{"compound": "La3Au2", "space_group": "P4/mbm", "method": "OFR2", "atomic volume [Å^3/atom]": 28.2}
{"compound": "TiTa2Mo", "space_group": "Fm-3m", "method": "EAM (force field)", "atomic volume [Å^3/atom]": 17.4}
{"compound": "C10H10AuN2S8", "space_group": "P-1", "experiment": "volume 13.30 Å³/atom (150 K, diffraction)", "method": "r²SCAN+D3(BJ)", "atomic volume [Å^3/atom]": 13.2}
{"compound": "Cd6S5Te", "space_group": "R3", "system": "uniaxially strained by +0.5% along [1-100]", "method": "HSE06", "atomic volume [Å^3/atom]": 27.0}
{"compound": "MgCd3S4", "space_group": "R-3m", "method": "r²SCAN", "atomic volume [Å^3/atom]": 19.7}
{"compound": "C12H14N4O6Zn", "space_group": "P-1", "system": "under 1 GPa", "experiment": "C12H14N4O6Zn (P-1) at ambient pressure: volume 10.34 Å³/atom (273 K, diffraction)", "method": "r²SCAN+D3(BJ)", "atomic volume [Å^3/atom]": 8.8}
{"compound": "Ti3Cu4", "space_group": "I4/mmm", "system": "uniaxially strained by -1.5% along [110]", "experiment": "unstrained Ti3Cu4 (I4/mmm): volume 13.86 Å³/atom (diffraction)", "method": "PBEsol", "atomic volume [Å^3/atom]": 13.3}
{"compound": "Ni5Co2Sn", "space_group": "I4/mmm", "system": "under 10 GPa", "method": "PBEsol", "atomic volume [Å^3/atom]": 10.9}
{"compound": "BaRh2Sn", "space_group": "Pmmn", "method": "HSE06", "atomic volume [Å^3/atom]": 24.1}
{"compound": "Pb", "space_group": "I4/mmm", "experiment": "Pb (Fm-3m): volume 30.33 Å³/atom (diffraction)", "method": "HSE06", "atomic volume [Å^3/atom]": 30.9}
{"compound": "LiTaS3", "space_group": "Pnma", "system": "+1% equibiaxial strain in (010)", "method": "r²SCAN", "atomic volume [Å^3/atom]": 19.2}
{"compound": "Au5Ag4Sb", "space_group": "P3m1", "system": "under 4 GPa", "method": "r²SCAN", "atomic volume [Å^3/atom]": 19.8}
{"compound": "Fr8Pd4SbP3", "space_group": "Imm2", "method": "PET-MAD-S 1.6 (machine-learned potential)", "atomic volume [Å^3/atom]": 36.7}
{"compound": "Hf2ReRh", "space_group": "P4/mmm", "method": "r²SCAN-L", "atomic volume [Å^3/atom]": 17.4}
{"compound": "Sc4Ag2CuAl", "space_group": "R-3m", "method": "HSEsol+SOC", "atomic volume [Å^3/atom]": 18.8}
{"compound": "W2Pd2AgAu", "space_group": "Imma", "system": "under 4 GPa", "method": "EAM (force field)", "atomic volume [Å^3/atom]": 16.2}
{"compound": "SeO3", "space_group": "Cmcm", "experiment": "SeO3 (P-421c): volume 15.32 Å³/atom (diffraction)", "method": "HSE06+D3", "atomic volume [Å^3/atom]": 21.1}
{"compound": "Na4K2I5Cl", "space_group": "C2/m", "method": "HSE06", "atomic volume [Å^3/atom]": 35.7}
{"compound": "AlB3As4", "space_group": "R3m", "method": "PBEsol", "atomic volume [Å^3/atom]": 15.7}
{"compound": "Hf3N4", "space_group": "C2/m", "experiment": "Hf3N4 (I-43d): volume 10.75 Å³/atom (diffraction)", "method": "PBEsol", "atomic volume [Å^3/atom]": 13.0}
{"compound": "Sc3Y2Ga2N7", "space_group": "R3m", "system": "under 6 GPa", "method": "PBEsol", "atomic volume [Å^3/atom]": 11.2}
{"compound": "Zr3GaN", "space_group": "Cmcm", "system": "uniaxially strained by +2% along [001]", "method": "PET-OMAD-S (machine-learned potential)", "atomic volume [Å^3/atom]": 16.9}
{"compound": "Ag2CuIn", "space_group": "P4/mmm", "method": "PBEsol", "atomic volume [Å^3/atom]": 16.4}
{"compound": "Ru3PdGa4", "space_group": "R-3m", "method": "r²SCAN", "atomic volume [Å^3/atom]": 13.7}
{"compound": "Zn4SSeTe2", "space_group": "C2/m", "method": "AM05", "atomic volume [Å^3/atom]": 19.6}
{"compound": "Ta6PdPt", "space_group": "Pm-3", "method": "SevenNet-0 (machine-learned potential)", "atomic volume [Å^3/atom]": 17.6}
{"compound": "Co3Mn2Pd2Ni", "space_group": "P-4m2", "method": "MACE-MPA-0 (machine-learned potential)", "atomic volume [Å^3/atom]": 12.8}
{"compound": "GeSi10C5", "space_group": "P3m1", "system": "at 16 GPa", "method": "GFN1-xTB (tight binding)", "atomic volume [Å^3/atom]": 12.4}
{"compound": "Hg4Mg2SeTe5", "space_group": "Cm", "method": "r²SCAN", "atomic volume [Å^3/atom]": 33.7}
{"compound": "Fe5Sn2Si", "space_group": "Cmmm", "method": "r²SCAN", "remark": "not the ground state; doubtful: it relaxed to a cell whose proportions differ from the given one's by over 8%", "atomic volume [Å^3/atom]": 14.2}
{"compound": "Fe13Ge3", "space_group": "Pm-3m", "system": "+0.75% equibiaxial strain in (001)", "method": "MACE-MPA-0 (machine-learned potential)", "atomic volume [Å^3/atom]": 12.1}
{"compound": "CsAlAsH", "space_group": "P3m1", "method": "PET-OMat-S+D3(BJ) (machine-learned potential)", "atomic volume [Å^3/atom]": 24.5}